crystal & space group & system & method & result & measured \\
\hline
BaV6O11 & P63/mmc & - & optB88-vdW & lattice constant a 5.823 Å; c 13.244 Å & - \\
CaNb2O6 & Pbcn & - & optB88-vdW & volume per atom 12.7 Å3/atom & volume 12.41 Å³/atom (diffraction) \\
WBi2O6 & Pca21, orthorhombic & structure from r2SCAN relaxation & HISS & theoretical direct gap E_g^dir 3.85 eV & - \\
CsCl-type IrZr & - & - & PET-MAD (a learned potential that was trained on r2SCAN), at its own relaxed structure and not DFT's & volume per atom 18.0 Å3/atom & volume 18.26 Å³/atom (diffraction) \\